DFT results

[r2SCAN+rVV10] Ag2HgGeTeSe3 (space group Cm, #8): V/N = 27 Å^3/atom
[r2SCAN+rVV10] V2O5 (space group C2/m, #12): V/N = 12 Å^3/atom [experimental value: volume 12.42 Å³/atom (diffraction)]